Computed values

BMo3 (Cmcm) by DFT (r2SCAN) => volume 13.1 Å³/atom
AlCo4Fe (P4/nmm) by DFT (r2SCAN) => volume 11.3 Å³/atom
AuInSe2 (I-42m), temperature: 300, doping: 20 by r²SCAN with spin-orbit coupling => conductivity mass with 10²⁰ electrons per cm³ at 300 K 0.56 mₑ, peak power factor with electrons at 300 K for 10 fs 2.5 μW/(cm K²), peak power factor with electrons at 300 K for 10 fs along the best axis 2.6 μW/(cm K²), conductivity mass with 10²⁰ holes per cm³ at 300 K 1.41 mₑ, peak power factor with holes at 300 K for 10 fs 10.2 μW/(cm K²), peak power factor with holes at 300 K for 10 fs along the best axis 22.6 μW/(cm K²)
Ca3La3Pt4 (R-3) by r²SCAN+rVV10, Reuss's bound at 300 K => Reuss bulk modulus at 300 K by r2SCAN 57.2 GPa
La3AlO (Pm-3m), (111) surface by r²SCAN+rVV10 => work function 3.26 eV
MoZr5 (C2/m) by DFT (r2SCAN) => formation energy 0.03 eV/atom
GeO3Sr (P2_12_12_1) by DFT (r2SCAN) => bulk modulus 59 GPa [lab value: GeO3Sr (Pm-3m): bulk modulus 194 GPa (powder X-ray diffraction in a diamond anvil cell)]
Mg16O24PdSr7 (Fmm2) by PBE0 => volume 12.3 Å³/atom